DFT results

AgCrMn3O8 in C2/m, no. 12 by DFT-PBEsol → net spin moment 0.0 μB per atom
Al2AsSb in R3m by PET-OMat-S (machine-learned potential) → volume 27 Å3/atom
L1₁-ordered PtCu, uniaxial strain ∥ [0001]: -1% by PET-OMat-S (machine-learned potential) → energy relative to the unstrained structure 1.052 meV per atom, longitudinal stress in uniaxial tension (+) or compression (−) -2.356 GPa
K2ZrMoO6 in P4/mmm by PET-OMat-S (machine-learned potential) (remark: without LO-TO splitting) → ω_max(Γ) 727 cm^-1
WMoSe4 in P-6m2, +1.2% biaxial strain in the (0001) plane by PBE+D3(BJ) (remark: without LO-TO splitting) → ω_max(Γ) 345 cm^-1
Mo2RuCu in P4mm, no. 99 by PET-OMat-S (machine-learned potential) → volume 14 Å3/atom
Sn2S3Se in P3m1, no. 156 by DFT-PBE → electron effective mass m* 0.35 m₀
MgSc2GeO6 in P2_1/c, no. 14, at 15 gigapascals by DFT-r2SCAN (remark: without LO-TO splitting) → ω_max(Γ) 766 cm^-1
strontium titanate in P4mm, no. 99 by DFT-PBEsol → volume 12 Å3/atom [experimental value: SrTiO3 (Pm-3m): volume 11.91 Å³/atom (diffraction)]
SnC3 in P-4m2, no. 115 by PBE0@PBE → calculated electronic band gap 1.7 eV
nickel monosilicide in Pmmn, no. 59, uniaxial strain ∥ [100]: -1.5% by DFT-r2SCAN → lattice parameter a 2.905 Å, lattice parameter b 3.313 Å, cell length c 4.679 Å, density 6.401 g/cm3, mean nearest-neighbor separation 2.339 Å, minimum distance from Si to its nearest neighbors 2.339 Å [experimental value: NiSi (Pmmn): a = 3.027 Å (powder XRD, on the paper's own axes); unstrained NiSi (B31 (MnP type), Pnma): density 5.86 g/cm³]
AsPSeTe2 in R3m, no. 160 by PBE+D3(BJ) → volume 24 Å3/atom
LiSbMn2O6 in P4mm by PBE+U → lattice parameter a 5.285 Å, cell length c 4.183 Å
hexagonal CsMgCl3 in P63/mmc, +1% biaxial strain in the (0001) plane, other dimensions held by PBE0@PBE → calculated lowest direct bandgap 7.142 eV [experimental value: unstrained CsMgCl3 (P63/mmc): band gap 8.5 eV]
Cd2Pb2S3Se in P3m1, no. 156 by PBE0 → calculated lowest direct bandgap 2.870 eV
AlGa2N3 in P3m1, no. 156 by DFT-r2SCAN → incompressibility 202 GPa